Task: estimate the DFT (PBE) result for In3Al3P3SbAs2 (Pm, #6).
Answer: volume 26 Å³/atom

Experimentally, GeCrTe3 (R-3) has a volume of 27.36 Å³/atom (270 K, diffraction).
Task: estimate the PET-OMat-S+D3(BJ) (machine-learned potential) result for GeCrTe3 (R-3).
Answer: volume 26 Å³/atom

Q: What does r2SCAN meta-GGA give for HfScN2 (hafnium scandium nitride) (P4/mmm, #123)?
A: The volume is 11 Å³/atom.

Q: What does DFT (PBE) give for Cu6BrCl5 (P31m, #157)?
A: The volume is 21 Å³/atom.

When SiO2 (P41212) is measured, the volume is 14.27 Å³/atom (diffraction).
Q: What does Tersoff (force field) give for alpha-cristobalite SiO2 (P41212)?
A: The volume is 15 Å³/atom.

In the lab, Sb2S3 (Pnma) shows a volume of 24.38 Å³/atom (293 K, diffraction).
Q: What does PBE+D3 give for Sb2S3 (R-3m)?
A: The volume is 25 Å³/atom.

Q: What does MACE-MPA-0 (machine-learned potential) give for the Fe-Co-Al compound Fe2CoAl (P4/mmm, #123) (remark: doubtful: it relaxed to a cell whose proportions differ from the given one's by over 8%)?
A: The volume is 12 Å³/atom.

In the lab, Al4C3 (R-3m) shows a volume of 11.42 Å³/atom (diffraction).
Q: What does DFT (PBE) give for rhombohedral Al4C3 (R-3m, #166)?
A: The volume is 12 Å³/atom.

Q: What does r2SCAN meta-GGA give for GaAlO3 (gallium aluminum oxide) (R32, #155)?
A: The volume is 9 Å³/atom.

Task: estimate the PET-OMat-S (machine-learned potential) result for Mg6SeSTe4 (Cm).
Answer: volume 24 Å³/atom

Task: estimate the DFT (PBEsol) result for SnSi3O8 (C2/m).
Answer: volume 9 Å³/atom

Q: What does DFT (PBEsol) give for PdNiInSb (palladium nickel indium antimonide) (Pmn21, #31)?
A: The volume is 18 Å³/atom.

Task: estimate the rev-vdW-DF2 result for SnBiSbTe4 (R3m, #160).
Answer: volume 34 Å³/atom

Task: estimate the r²SCAN+D3(BJ) result for ordered HgSe0.25Te0.75 (Fmm2, #42).
Answer: volume 33 Å³/atom

Q: What does DFT (PBE) give for ordered GaP0.125As0.875 (Cm, #8)?
A: The volume is 23 Å³/atom.

Q: What does PET-OMAD-S (machine-learned potential) give for Ti6BGaSi (P-6, #174)?
A: The volume is 15 Å³/atom.

Q: What does SevenNet-0 (machine-learned potential) give for TiIn3O6 (titanium indium oxide) (R3, #146)?
A: The volume is 13 Å³/atom.

Q: What does DFT-LDA give for WSeTe (P-3m1)?
A: The volume is 22 Å³/atom.

Task: estimate the DFT-LDA result for PbSiCSn (Cm, #8).
Answer: volume 21 Å³/atom

Task: estimate the PET-MAD-S 1.6 (machine-learned potential) result for Y2Sc2InN5 (yttrium scandium indium nitride) (I4/mmm, #139).
Answer: volume 13 Å³/atom

Task: estimate the Stillinger-Weber (force field) result for ordered Cd0.6Zn0.3Hg0.1Se0.2Te0.8 (C2, #5).
Answer: volume 31 Å³/atom

Task: estimate the EAM (force field) result for the Co-Cu compound CoCu2 (I4/mmm, #139).
Answer: volume 12 Å³/atom

When NiSi (Pnma) is measured, the volume is 12.10 Å³/atom (diffraction).
Task: estimate the PET-OMat-S (machine-learned potential) result for MnP-type NiSi.
Answer: volume 12 Å³/atom

Task: estimate the DFT (PBE) result for NbP (niobium phosphide) (P-6m2, #187).
Answer: volume 16 Å³/atom

Q: What does EAM (force field) give for the Co-Al compound CoAl3 (R-3m, #166)?
A: The volume is 14 Å³/atom.

Task: estimate the DFT (PBEsol) result for the Ru-Co-Pt-Ni compound RuCoPtNi (P4mm, #99).
Answer: volume 12 Å³/atom

Measurements on NiFe (P4/mmm) find a volume of 11.49 Å³/atom (diffraction).
Q: What does DFT (PBE) give for the Ni-Fe compound NiFe (C2/m, #12)?
A: The volume is 11 Å³/atom.

Experimentally, Zr2N2S (P63/mmc) has a volume of 14.47 Å³/atom (diffraction).
Q: What does DFT-LDA give for Zr2N2S (P63/mmc)?
A: The volume is 14 Å³/atom.

Q: What does DFT-LDA give for ScGaS3 (scandium gallium sulfide) (P3m1, #156)?
A: The volume is 20 Å³/atom.

Task: estimate the SevenNet-0 (machine-learned potential) result for the Fe-Pt-Ni compound Fe2PtNi9 (P-3m1, #164).
Answer: volume 11 Å³/atom

Q: What does PET-OMAD-S (machine-learned potential) give for CdBiO2Br (P21/m, #11)?
A: The volume is 20 Å³/atom.

Task: estimate the WC result for ordered InSb0.75As0.25 (P-43m, #215).
Answer: volume 34 Å³/atom